Computed values

## ScBiSe<sub>2</sub>Cl<sub>2</sub> (space group Cm)
DFT (LDA) results
remark: doubtful: it includes the strain energy of another functional's geometry
enthalpy of formation: -1.34 eV atom⁻¹

## Ba<sub>4</sub>BiAsO<sub>8</sub> (space group Cmmm), +0.75% uniaxial strain parallel to [100]
DFT-HSE06 results
volume per atom: 16.7 A^3/atom

## Cs2SnS2O8 (space group R-3m)
MACE-MPA-0 (machine-learned potential) results
remark: without LO-TO splitting
highest-frequency Γ mode without LO–TO splitting: 1107 cm⁻¹

## Rb<sub>4</sub>K<sub>2</sub>OTe<sub>2</sub> (space group I4/mmm)
MS0 results
ΔE<sub>mix</sub> vs. Fm-3m Rb<sub>6</sub>OTe<sub>2</sub> and Fm-3m K<sub>6</sub>OTe<sub>2</sub>: 3.288 meV per atom

## MoCu<sub>3</sub> (space group Pm-3m), lattice fixed to that of MoZn<sub>3</sub>
PBEsol+DMFT results
computed VBM–CBM gap: 0.00 eV

## CsBeP (space group P6<sub>3</sub>/mmc)
sX-LDA results
computed min. direct gap: 0.894 eV

## AsN<sub>2</sub>F<sub>5</sub> (space group Immm)
HSE06+D3(BJ) results
computed min. direct gap: 7.169 eV
Hill-averaged shear modulus G<sub>H</sub>: 5.77 GPa
VRH-averaged elastic modulus E: 14.94 GPa
Hill-averaged Poisson ratio: 0.295

## ordered GaAs<sub>0.75</sub>Sb<sub>0.25</sub> (space group P-4m2)
DFT-r2SCAN results
remark: without LO-TO splitting
highest-frequency Γ mode without LO–TO splitting: 266 cm⁻¹

## Cs<sub>2</sub>Mg<sub>2</sub>CuAgSe<sub>4</sub> (space group C2/m)
WC results
maximum zone-centre vibrational frequency of the computational cell: 352.2 cm⁻¹

## Ca<sub>2</sub>Bi<sub>2</sub>O<sub>7</sub> (space group C2/m)
PET-OMat-S (machine-learned potential) results
volume per atom: 18.3 A^3/atom

## ordered Hf<sub>0.5</sub>Zr<sub>0.5</sub>O<sub>2</sub> (space group I-4m2), pressurized to 5 GPa
DFT-PBEsol results
volume per atom: 13.6 A^3/atom

## Hf<sub>3</sub>SnSe<sub>6</sub>Te<sub>2</sub> (space group P2/m)
vdW-DF-C09 results
electronic density of states near the Fermi level (within about 0.4 eV): 0.227 states/eV per atom

## Ti4MgCd (space group Cmmm)
DFT-PBEsol results
volume per atom: 17.8 A^3/atom

## MnAu<sub>2</sub> (space group I4/mmm), lattice fixed to that of TiAu<sub>2</sub>
vdW-DF-cx results
net magnetic moment μ: 1.34 Bohr magnetons per atom
expt.: unstrained MnAu2 (I4/mmm): saturation moment per atom 1.16 μB (in a saturating field, field-induced ferromagnetic state, above 20 kOe)

## NiPt<sub>2</sub>Co (space group P4/mmm)
DFT-PBEsol results
electronic density of states near the Fermi level (within about 0.4 eV): 1.323 states/eV per atom
electron spin polarization in an energy window around E<sub>F</sub>: -53.59 %
maximum zone-centre vibrational frequency of the computational cell: 257.7 cm⁻¹
maximum site-projected spin moment: 1.924 μ_B

## chalcopyrite CuInS2 (space group I-42d), -2% biaxial strain in the (100) plane
PET-MAD-S 1.6 (machine-learned potential) results
remark: without LO-TO splitting
highest-frequency Γ mode without LO–TO splitting: 322 cm⁻¹
expt.: unstrained CuInS2 (I-42d): highest zone-centre phonon 328 cm⁻¹ (infrared spectroscopy)